Computed values

Task: estimate the PBE result for orthorhombic Co₄NiSi₁₀ (Immm) (+3.6% shear strain between [100] and [001]).
Answer: density of states within about 0.4 eV of the Fermi level 0.294 states/eV per atom, energy relative to the unstrained cell 2.413 meV/atom and shear stress 1.675 GPa

Q: What does LAK give for Sb2TiFeO6 (Pmm2) (remark: not the ground state; doubtful: it includes the strain energy of another functional's geometry)?
A: The formation energy is -1.94 eV per atom.

Q: What does LDA give for BaFeO3 (Pm-3m) (on the lattice of SrFeO3)?
A: The magnetic moment is 0.68 μB per atom.
In the lab, unstrained BaFeO3 (cubic perovskite, Pm-3m) shows a saturation moment per atom of 0.7 μB (powder, in a saturating field, magnetisation).

Q: What does PBE give for alpha-cristobalite SiO₂ (P4₁2₁2) (+2.25% shear strain between [110] and [001])?
A: The energy relative to the unstrained cell is 1.458 meV/atom and the shear stress is 1.504 GPa.

Q: What does r2SCAN give for orthorhombic IrCu₃Al₈ (C222) (+1.5% biaxial strain in the (010) plane) (remark: doubtful)?
A: The energy relative to the unstrained cell is 4.522 meV/atom.

Task: estimate the revPBE result for SnSi3 (P-4m2) (+1.5% uniaxial strain along [110]).
Answer: volume 24.4 Å³ per atom

Task: estimate the PBE result for matlockite-type SrFCl (P4/nmm) (remark: without LO-TO splitting).
Answer: highest zone-center phonon 295 cm⁻¹

Task: estimate the LDA result for HfNb5N6 (R32).
Answer: formation energy -1.66 eV per atom

Q: What does r²SCAN+D3(BJ) give for trigonal TiMoSe₂Te₂ (P3m1) (remark: doubtful)?
A: The density of states within about 0.2 eV of the Fermi level is 0.180 states/eV per atom.

Task: estimate the r2SCAN result for trigonal ordered Sc₀.₅Ga₀.₅N (P3m1).
Answer: volume 13.0 Å³ per atom

Q: What does PBEsol give for orthorhombic TaNb₂N₃ (Amm2) (+1.5% uniaxial strain along [100], other dimensions held)?
A: The mean distance to the nearest neighbour is 2.224 Å, the shortest distance from N to its first shell of neighbours is 2.214 Å and the longest distance from N to its first shell of neighbours is 2.247 Å.

Q: What does PET-OMat-S+D3(BJ) (machine-learned potential) give for trigonal ordered SnS₀.₅Se₁.₅ (P3m1) (+1% biaxial strain in the (0001) plane)?
A: The energy relative to the unstrained cell is 1.410 meV/atom and the mean in-plane stress, positive in tension is 0.939 GPa.

Task: estimate the PBEsol result for orthorhombic ordered Ge₀.₅Si₀.₅O₂ (Cmmm) (-2% uniaxial strain along [100]).
Answer: lattice constant a 5.941 Å, lattice constant b 6.118 Å, lattice constant c 2.806 Å, density 5.364 g/cm³, mean distance to the nearest neighbour 1.792 Å and shortest distance from Si to its first shell of neighbours 1.761 Å

Task: estimate the PBE+D3(BJ) result for rhombohedral ZnGeN₂ (R3m).
Answer: volume 11.8 Å³ per atom
Experimentally, ZnGeN2 (Pna21) has a volume of 11.40 Å³/atom (diffraction).

Q: What does PBE give for CaPbNb2O6 (P4/mmm)?
A: The density of states within about 0.2 eV of the Fermi level is 0.327 states/eV per atom.

Q: What does rev-vdW-DF2 give for tetragonal MgCuO₂ (P4mm) (remark: doubtful)?
A: The density of states within about 0.4 eV of the Fermi level is 0.297 states/eV per atom.

Q: What does PBEsol give for hexagonal Mn₅Si₃ (P6₃/mcm) (+3% biaxial strain in the (0001) plane)?
A: The lattice constant a is 6.862 Å, the lattice constant c is 4.451 Å, the density is 6.567 g/cm³, the mean distance to the nearest neighbour is 2.315 Å, the shortest distance from Si to its first shell of neighbours is 2.345 Å and the longest distance from Si to its first shell of neighbours is 2.679 Å.
When unstrained Mn5Si3 (hexagonal D8_8, P63/mcm) is measured, a = 6.898, c = 4.802 Å. When unstrained Mn5Si3 (hexagonal, P63/mcm) is measured, the density is 6.02 g/cm³ (theoretical density).

Q: What does LDA give for TiTa (Cmmm) (+0.5% biaxial strain in the (010) plane)?
A: The density of states at the Fermi level is 1.862 states/eV per atom and the mean Fermi velocity is 3.440 10⁵ m/s.

Q: What does PBE+D3(BJ) give for trigonal VSn₂S₆ (P3̄m1) (+2% biaxial strain in the (0001) plane, other dimensions held)?
A: The density of states within about 0.2 eV of the Fermi level is 0.376 states/eV per atom, the spin polarisation near the Fermi level is 86.52 %, the largest spin moment on one atom is 1.172 μB, the energy relative to the unstrained cell is 7.962 meV/atom and the mean in-plane stress, positive in tension is 2.817 GPa.

Task: estimate the PBEsol result for triclinic HfSi₂GeO₈ (P1̄).
Answer: lowest optical phonon at the zone centre (negative if imaginary) 27.98 cm⁻¹, mean electronic relative permittivity 4.191 and long-wavelength refractive index (mean over directions) 2.047

Task: estimate the r2SCAN result for MnNi3Ge2O8 (Pmc21).
Answer: largest spin moment on one atom 4.530 μB

Q: What does r²SCANh give for tetragonal HfGeO₄ (P4̄m2)?
A: The calculated smallest direct gap is 2.425 eV.

Q: What does r2SCAN give for Ge2SSe (R-3m)?
A: The formation energy is -0.15 eV per atom.

Task: estimate the PET-OMat-S (machine-learned potential) result for tetragonal Pt₁₂ZnAl₃ (P4/mmm).
Answer: volume 15.1 Å³ per atom